Computed values

C15 GdIr₂ by DFT-LDA -> E_f -0.79 eV atom⁻¹ [measured: formation enthalpy = -210 kJ/mol (powder, direct synthesis calorimetry)]